Cd2As3I (C2/c): theory against experiment

### Volume
| source | value | notes |
|---|---|---|
| r2SCAN+D4 | 26.76 Å³/atom | calculated |
| r2SCAN+rVV10 | 26.61 Å³/atom | calculated |
| PET-OMAD-S+D3(BJ) (machine-learned potential) | 24.82 Å³/atom | calculated |
| GGA-PBE | 28.04 Å³/atom | calculated |
| HSE06 hybrid DFT | 27.33 Å³/atom | calculated |
| GGA-PBEsol | 26.19 Å³/atom | calculated |
| MACE-MPA-0 (machine-learned potential) | 28.23 Å³/atom | calculated |
| PET-OMat-S (machine-learned potential) | 28.21 Å³/atom | calculated |
| PET-MAD-S 1.6 (machine-learned potential) | 27.16 Å³/atom | calculated |
| r2SCAN meta-GGA | 27.21 Å³/atom | calculated |
| lab | 26.35 Å³/atom | diffraction |